First-principles data

At the SevenNet-0+D3(BJ) (machine-learned potential) level, MgPbN2 in P3m1 (at a pressure of 12 GPa) shows a volume of 13.8 Å³ per atom. At the PBE level, VZn2Al in P4/mmm (-3% biaxial strain in the (100) plane) shows a volume of 13.6 Å³ per atom. Experimentally, unstrained CsPbBr3 (Pm-3m) has a volume of 40.45 Å³/atom (diffraction). At the CHGNet 0.3.0 (machine-learned potential) level, cubic CsPbBr3 (-1% axial strain in the [110] direction) shows a volume of 43.8 Å³ per atom. At the PBE+D3(BJ) level, Nb2S3Se in P-6m2 (P-6m2 ordered phase, 20% dissimilar pairs) shows a volume of 19.3 Å³ per atom. At the PBE level, Pb5C3Ge2 in R3m shows a volume of 22.5 Å³ per atom. At the LDA level, HfZr3S8 in C2/m shows a volume of 17.9 Å³ per atom. At the PBEsol level, KBiTiO4 in P4/nmm shows a volume of 13.8 Å³ per atom. According to PBEsol, Cu6GaPb in Pmm2 (-1% axial strain in the [100] direction) has a volume of 13.6 Å³ per atom. In the lab, GaAs (F-43m) shows a volume of 22.59 Å³/atom (diffraction). At the GFN1-xTB (tight binding) level, zinc-blende GaAs in F-43m shows a volume of 24.1 Å³ per atom. According to PET-OMAD-S (machine-learned potential), Li2Ba2Cd3Sn3 in Cm (-2.25% biaxial strain in the (100) plane) has a volume of 25.9 Å³ per atom. At the LDA level, InGaSe2 in R3m (+2.4% uniaxial strain along [11-20]) shows a volume of 26.0 Å³ per atom. At the PET-OMat-S (machine-learned potential) level, Sc3InGaN5 in Cm (biaxially strained by -1.2% in the (001) plane) shows a volume of 11.4 Å³ per atom. According to r2SCAN, Nb2CP MAX phase has a volume of 13.6 Å³ per atom. According to MACE-MPA-0 (machine-learned potential), NiAg2Al5 in Pmm2 (biaxially strained by -2.4% in the (001) plane) has a volume of 15.4 Å³ per atom. According to MACE-MPA-0 (machine-learned potential), RbAu3O2 in P-3m1 has a volume of 27.8 Å³ per atom. Experiment gives unstrained Rh (Fm-3m) a volume of 13.75 Å³/atom (diffraction). According to GFN1-xTB (tight binding), hcp Rh (+1.6% axial strain in the [11-20] direction) has a volume of 14.4 Å³ per atom. At the PET-OMat-S (machine-learned potential) level, Au2Ni3Sn2 in C2/m (-1.5% axial strain in the [001] direction) shows a volume of 17.3 Å³ per atom. Measurements on NaTaO3 (Pnma) find a volume of 11.74 Å³/atom (diffraction). At the r2SCAN level, NaTaO3 in R3c shows a volume of 11.8 Å³ per atom. When unstrained Rb2Se3 (Cmc21) is measured, the volume is 34.02 Å³/atom (diffraction). According to vdW-DF-C09, Rb2Se3 in Cmc2_1 (-0.75% axial strain in the [010] direction) has a volume of 32.0 Å³ per atom. According to PBEsol, BeHg3S3Se in R3m has a volume of 23.3 Å³ per atom. According to PBEsol, Mn6SiSnC2 in P4/mmm (biaxially strained by +2.4% in the (001) plane) has a volume of 11.2 Å³ per atom. At the PET-MAD-S 1.6 (machine-learned potential) level, SrLaCuO4 in I4mm shows a volume of 13.0 Å³ per atom. According to PBEsol, NbW2Ge3Si3 in I4mm has a volume of 14.5 Å³ per atom. According to SevenNet-0 (machine-learned potential), Zr5Ge3 in P6_3/mcm (+1% axial strain in the [0001] direction) has a volume of 20.3 Å³ per atom. According to PET-MAD-S 1.6 (machine-learned potential), WMo3N4 in P63mc has a volume of 10.1 Å³ per atom. According to PET-OMat-S (machine-learned potential), CaLa2FeO6 in R-3 (-0.5% uniaxial strain along [0001]) has a volume of 13.4 Å³ per atom. According to MACE-MPA-0 (machine-learned potential), RuCoSi2 in P4/mmm (at 3 GPa) has a volume of 11.5 Å³ per atom. According to SevenNet-l3i5 (machine-learned potential), Mg2GeCuO4 in R3m has a volume of 10.5 Å³ per atom. According to PET-OMAD-S (machine-learned potential), Sc5AlN6 in P-6m2 has a volume of 12.6 Å³ per atom. According to PBEsol, SnGeSTe in Cm (-3% uniaxial strain along [010]) (remark: doubtful: this method may have relaxed the cell to another structure than the given one) has a volume of 24.8 Å³ per atom. According to PET-OMat-S (machine-learned potential), Ni4SiGe3 in Pmn2_1 (-1.5% axial strain in the [001] direction) has a volume of 13.2 Å³ per atom. When Ag (P63/mmc) is measured, the volume is 17.81 Å³/atom (diffraction). At the optB88-vdW level, 2H-Ag shows a volume of 17.6 Å³ per atom.